DFT results

Formula; Space group; observed; Theory; Computed electronic band gap [eV]
Pb2Hf2Ge11O30; P-31m; -; DFT-HSE06; 2.55
Sn2GeO6; P42/mnm; -; DFT-HSE06; 2.91
Lu6Y4Te15; C2/m; -; DD-r²SCANH with spin-orbit coupling; 1.15
Ca3GeSe2S2; P21; -; G0W0 with spin-orbit coupling; 2.09
Ba10CuB5N12; Imma; -; HSE06 with spin-orbit coupling; 1.96
YAl3O6; C2/c; -; DFT-HSE06; 6.25
Y2CuSi; R3m; -; r²SCAN+rVV10; 0.00
Li4TaNb3O12; R3; LiNb0.75Ta0.25O3 (alloy, R3c): band gap 4.1 eV (diffuse reflectance); DFT-HSE06; 5.13